Computed values

α-sodium manganese dioxide (space group C2/m) by r²SCAN+rVV10 => volume 10.6 Å³/atom; vs experimental value: volume = 10.70 Å³/atom (diffraction)
B1 Fe2 O12 P3 (space group P63/m) by r²SCAN+U => formation energy -2.33 eV/atom
LuAgSe2 (space group R3m) by r2SCAN meta-GGA => density 6.93 g/cm³, energy above competing phases 32 meV/atom, cohesive energy 4.38 eV/atom; vs experimental value: LuAgSe2 (orthorhombic, AgErSe2 type, P212121): density = 7.64 g/cm³ (X-ray density)
Eu2 F2 Se1 (space group P-3m1) by r2SCAN meta-GGA => theoretical band gap 0.44 eV
Lu3 P3 S2 Zn2 (space group R3m) by r²SCAN+rVV10 => density 6.60 g/cm³, energy above competing phases 5 meV/atom, cohesive energy 4.87 eV/atom
RbCuCrF6 (space group C2) by r²SCAN+U => volume 15.0 Å³/atom
K1 Na1 O1 (space group P-62m) by r2SCAN meta-GGA => net magnetic moment 0.00 μB/atom
monoclinic germanium arsenide by r²SCAN+D4 => density 5.14 g/cm³, energy above competing phases -12 meV/atom; vs experimental value: density = 5.37 g/cm³ (SiAs type, directly measured density)
Ca1 F6 Fe1 Rb2 (space group Immm), start: r²SCAN by spin-polarised G0W0 from r²SCAN (with PBE+U's spin-orbit coupling added) => band gap by G0W0 from r2SCAN with spin-orbit coupling 4.92 eV, splitting of the conduction edge between the spins by G0W0 from r2SCAN with spin-orbit coupling 0.18 eV, margin from the conduction edge up to the lowest empty d level by G0W0 from r2SCAN with spin-orbit coupling 1.01 eV
Au1 Cs2 O1 (space group Pnnm) by r2SCAN meta-GGA => net magnetic moment 0.00 μB/atom
Al1 F6 Rb2 Tl1 (space group F-43m) by HSE06 hybrid DFT => formation energy -3.03 eV/atom
As1 Cs1 Sn1 (space group C2/m) by r²SCAN+rVV10 => density 5.06 g/cm³, energy above competing phases -8 meV/atom, cohesive energy 2.95 eV/atom
SrMnHf2O6 (space group Cmcm) by r²SCAN+U => volume 12.7 Å³/atom
Cu6 S8 W1 Zr1 (space group F-43m) by r2SCAN meta-GGA => formation energy -0.65 eV/atom
Ca2 O4 V1 (space group P21/c) by r²SCAN+U => volume 13.2 Å³/atom
Co2 Fe1 Ni1 (space group Pm-3m) by r2SCAN meta-GGA => formation energy -0.03 eV/atom